DFT results

According to LDA, a sheet of ZrSe2 (P63/mmc) (2 layers) has an electron affinity of 5.91 eV. As measured, ZrSe2 (P-3m1) has an electron affinity of 5.02 eV ((001) face, photoemission threshold minus known band gap). According to optB88-vdW, the (110) surface of BaSrO2 (P4/mmm) (8.2 Å film) has an electron affinity of 1.56 eV. At the r2SCAN+rVV10 level, an atomically thin sheet of orthorhombic W<sub>2</sub>S<sub>3</sub>Te (Pmc2<sub>1</sub>) (2-layer-thick film) (remark: doubtful) shows an electron affinity of 3.35 eV. According to PBEsol, the orthorhombic Mg<sub>2</sub>ZnO<sub>3</sub> (001) surface (Immm) (18.1-Å-thick slab) has an electron affinity of 3.00 eV.